Calculated properties

Within r2SCAN, a chlorine substitutional on oxygen (site 3 of 4) in Cu3 Nb2 O8 (space group P-1, triclinic) (12.5% Cl-doped) (remark: not the ground state) is found to have an a-axis length of 5.358 Å, a unit cell dimension b of 5.601 Å, a lattice parameter c of 6.215 Å, an average nearest-neighbor distance at the 3-coordinate dopant site of 2.432 Å and a relative change in volume per atom of 8.402 %.

Within PBEsol, a rhenium substitutional on magnesium in Mg2 O4 V1 (space group Fd-3m, cubic) (1 out of 8) (remark: doubtful) is found to have an a-axis length of 8.356 Å, an average nearest-neighbor distance at the 6-coordinate dopant site of 2.050 Å and a relative change in volume per atom of 1.022 %.

Within r2SCAN, Ag1 In2 Sr1 (space group R-3m, rhombohedral) is found to have an a-axis length of 4.709 Å, a lattice parameter c of 17.94 Å, a ρ of 6.149 g/cm3, a nearest-neighbor distance averaged over all atoms of 3.000 Å and a minimum atomic pair distance r<sub>min</sub> of 2.842 Å.

zirconium orthosilicate (space group I4<sub>1</sub>/amd, tetragonal) was studied in r2SCAN, where its a-axis length equals 6.623 Å and its lattice parameter c equals 5.996 Å. Experimentally, it has a = 6.58, c = 5.93 Å (zircon).

Within r2SCAN, a sulfur substitutional on phosphorus in As1 P1 Ru1 (space group P2/m, monoclinic) (12.5% S-doped) is found to have an a-axis length of 5.264 Å, a unit cell dimension b of 2.982 Å, a lattice parameter c of 6.048 Å, an average nearest-neighbor distance at the 4-coordinate dopant site of 2.443 Å and a relative change in volume per atom of 0.574 %.

Within r2SCAN, S substituting for P in CaCd2P2 (space group P-3m1) (8.33% S) is found to have an a-axis length of 4.321 Å, a lattice parameter c of 6.993 Å, an average nearest-neighbor distance at the 7-coordinate dopant site of 2.894 Å and a relative change in volume per atom of 0.602 %.

Within r2SCAN+D3(BJ), a molybdenum substitutional on tungsten (next to 5 S and 1 Te) in S4 Te2 W3 (space group Cm, monoclinic) (1 out of 9) is found to have an a-axis length of 13.30 Å, a unit cell dimension b of 3.290 Å, a lattice parameter c of 10.10 Å, an average nearest-neighbor distance at the 6-coordinate dopant site of 2.468 Å and a relative change in volume per atom of -0.028 %.

Within PBEsol, a thin (100)-oriented layer of Ge1 O4 Ti1 (around 9 Å in thickness, indices relative to the ordered structure's axes) is found to have an a-axis length of 3.700 Å, a unit cell dimension b of 9.673 Å, a nearest-neighbor distance averaged over all atoms of 1.851 Å and a thickness d from the bottommost to the topmost atom of 7.916 Å.

Within r2SCAN, a bromine substitutional on sulfur (next to 2 Te and 1 Zr) in a sheet of S4 Te1 Zr1 (1 out of 48) (remark: doubtful: the cells may differ in a second way, such as a distortion that only some of them made, so their differences needn't come from the stated change) is found to have an a-axis length of 3.744 Å, a unit cell dimension b of 6.620 Å, a thickness d from the bottommost to the topmost atom of 3.550 Å, an average nearest-neighbor distance at the 3-coordinate dopant site of 3.029 Å and a ΔA<sub>atom</sub>/A<sub>atom</sub> of 0.468 %.

Si substituting for Te in MgTe (space group F-43m) (1 in 16) was studied in r2SCAN, where its a-axis length equals 6.453 Å, its average nearest-neighbor distance at the 4-coordinate dopant site equals 2.717 Å and its relative change in volume per atom equals -0.580 %.

Zn substituting for As (next to 6 Zr) in HfZr3Sb2As2 (space group P3m1) (1 in 8) was studied in r2SCAN, where its a-axis length equals 3.921 Å, its lattice parameter c equals 13.36 Å, its average nearest-neighbor distance at the 6-coordinate dopant site equals 2.702 Å and its relative change in volume per atom equals 0.083 %.

As1 Ba2 Pd6 Si1 (space group R-3m, rhombohedral) was studied in PBEsol, where its a-axis length equals 6.655 Å and its lattice parameter c equals 16.23 Å.

An iodine substitutional on sulfur in 1T-titanium(IV) sulfide (1 out of 18) was studied in r2SCAN+D3(BJ), where its a-axis length equals 3.426 Å, its lattice parameter c equals 5.887 Å, its average nearest-neighbor distance at the 3-coordinate dopant site equals 2.819 Å and its relative change in volume per atom equals 4.743 %.

Al1 C2 Ta3 (space group P6<sub>3</sub>/mmc, hexagonal) was studied in r2SCAN, where its a-axis length equals 3.087 Å and its lattice parameter c equals 19.20 Å. Measurements on it find a = 3.09, c = 19.135 Å (293 K, diffraction).

Within r2SCAN, Cu4 Si2 Y3 (space group C2/m, monoclinic) is found to have an a-axis length of 10.37 Å, a unit cell dimension b of 4.124 Å, a lattice parameter c of 8.162 Å, a ρ of 5.767 g/cm3, a nearest-neighbor distance averaged over all atoms of 2.587 Å and a ∠(a, c) of the conventional cell of 107.9 degrees.

Within PBEsol, Cs substituting for Rb in Rb2NaHgF6 (space group I4/m) (25% Cs) is found to have an a-axis length of 6.241 Å, a lattice parameter c of 8.861 Å, an average nearest-neighbor distance at the 12-coordinate dopant site of 3.158 Å and a relative change in volume per atom of 1.568 %.